Task: estimate the r²SCAN result for Ga1 O3 Sc1 in R32 (remark: doubtful).
Answer: reciprocal of the direction-averaged inverse hole effective mass 1.419 m0

Q: What does GGA-PBE give for Ag1 Cl6 Rb2 Sc1 in P4/mmm (+3% uniaxial deformation along [110], cell otherwise fixed) (remark: doubtful)?
A: The CBM effective mass is 3.44 m0.

Task: estimate the Stillinger-Weber (force field) result for Se1 Te3 Zn4 in P4̄3m.
Answer: G_VRH 25.74 GPa, E_Hill 68.12 GPa, elastic tensor component C11 91.30 GPa, elastic tensor component C12 50.74 GPa, elastic tensor component C44 30.19 GPa and Hill-averaged Poisson ratio 0.323

Q: What does vdW-DF2 give for Cd1 O2 Sn1 in P4mm (remark: doubtful)?
A: The reciprocal of the direction-averaged inverse hole effective mass is 1.266 m0.

Q: What does GGA-PBE give for Al2 Au2 K1 Sc1 in Cm?
A: The formation energy per atom is -0.25 eV/atom.

Q: What does GGA-PBE give for Al1 B1 N3 Y1 in P3m1?
A: The reciprocal of the direction-averaged inverse hole effective mass is 0.834 m0.

Q: What does GGA-PBEsol give for Ag1 Co2 Cu3 Sn2 in R3m?
A: The volume is 14.0 A^3/atom.

Q: What does PET-MAD-S 1.6 (machine-learned potential) give for As1 F1 N1 Na1 in R3m?
A: The softest optical mode frequency at q = 0 (negative if unstable) is 110.0 1/cm.

Q: What does PET-MAD-S 1.6 (machine-learned potential) give for K2 O6 Ta1 V1 in P4/mmm?
A: The G_VRH is 129.5 GPa, the E_Hill is 315.7 GPa, the elastic tensor component C11 is 403.6 GPa, the elastic tensor component C12 is 83.78 GPa, the elastic tensor component C13 is 78.88 GPa and the elastic tensor component C33 is 391.6 GPa.

Task: estimate the MACE-MPA-0 (machine-learned potential) result for Mn5Co3 in I4/mmm.
Answer: formation energy per atom -0.02 eV/atom

Task: estimate the WC result for an atomically thin sheet of Se2 Te2 V1 Zr1 (remark: doubtful).
Answer: work function Φ 4.88 eV

Task: estimate the WC result for Ge1 O8 Si2 Sn1 in P3 (remark: doubtful: it includes the strain energy of another functional's geometry).
Answer: formation energy per atom -2.08 eV/atom

Task: estimate the r²SCAN result for Bi1 Li3 Ni2 O6 in C2/m.
Answer: largest on-site spin moment 1.650 μ_B

Task: estimate the GGA-PBEsol result for PZT 50/50 in P4/mmm (input structure: Cmmm, pressure: 5 GPa).
Answer: calculated lowest direct bandgap 2.216 eV

Task: estimate the LDA result for GeSc2S4 in I-4m2 (remark: doubtful: the gap is so narrow that the bands may be crossed or inverted).
Answer: calculated bandgap energy 0.14 eV

Q: What does PBE+D3(BJ) give for Mo2 S8 V1 W1 in P3m1 (uniaxial strain ε = +3% along [112̄0])?
A: The volume is 17.4 A^3/atom.

Q: What does GGA-PBEsol give for TiVO4 in Cmmm?
A: The ρ_calc is 4.493 g/cm^3, the average nearest-neighbor distance is 1.919 Å, the cell length a is 6.440 Å, the b-axis length is 6.501 Å, the unit-cell edge length c is 2.875 Å and the shortest V–X distance (X any atom) is 1.909 Å.

Q: What does HSEsol give for S5 Ta1 V1 in Pmm2?
A: The calculated bandgap energy is 1.21 eV.

Task: estimate the GGA-PBE result for vanadium dioxide(B) (-0.8% (001) biaxial strain).
Answer: volume 11.3 A^3/atom
Experiment gives unstrained VO2 (C2/m) a volume of 11.42 Å³/atom (diffraction).

Task: estimate the r²SCAN result for Hf1 S1 Se1 in Cm (remark: doubtful: it includes the strain energy of another functional's geometry).
Answer: formation energy per atom -1.68 eV/atom

Q: What does GGA-PBE give for Mo1 W1 in R3̄m?
A: The density of states within about 0.2 eV of the Fermi energy is 0.780 states/eV per atom.

Q: What does PBE+U give for B3 Cr1 O7 Sr1 in Cmme?
A: The formation energy per atom is -2.92 eV/atom.

Q: What does r2SCAN+rVV10 give for Cl6 Mg2 Zn1 in C2/m (+2% (100) biaxial strain)?
A: The calculated lowest direct bandgap is 5.412 eV.

Task: estimate the GGA-PBEsol result for Nb1 O8 Rb3 in I4̄2m.
Answer: calculated lowest direct bandgap 2.857 eV

Task: estimate the RPBE result for an atomically thin sheet of Se1 Sn1 Te1.
Answer: density of states within about 0.2 eV of the Fermi energy 0.817 states/eV per atom

Q: What does vdW-DF-cx give for O2 Sn1 Zn1 in P4mm?
A: The softest optical mode frequency at q = 0 (negative if unstable) is 146.2 1/cm.

Task: estimate the GGA-PBEsol result for Cd4SnSiO8 in I-4 (-1.5% uniaxial strain along [001]).
Answer: energy difference ΔE with respect to the unstrained lattice 0.712 meV atom⁻¹ and axial stress under uniaxial loading (tensile positive) -0.731 GPa

Q: What does LDA give for H₄NF Ih (-0.5% (0001) biaxial strain) (remark: doubtful)?
A: The reciprocal of the direction-averaged inverse hole effective mass is 5.826 m0.

Task: estimate the GGA-PBE result for In2 La1 N5 Sc2 in R3m (lattice fixed to that of YSc₂In₂N₅).
Answer: CBM effective mass 0.66 m0

Q: What does SevenNet-0 (machine-learned potential) give for Ge5 S3 Te2 in I4/mmm?
A: The softest optical mode frequency at q = 0 (negative if unstable) is -202.6 1/cm.

Q: What does HSE06@PBE give for Cd2 Cl6 Zn1 in C2/m?
A: The calculated bandgap energy is 4.89 eV.

Task: estimate the GGA-PBEsol result for Ag2 P1 S4 Sb1 in C2/m (remark: doubtful).
Answer: density of states within about 0.2 eV of the Fermi energy 0.099 states/eV per atom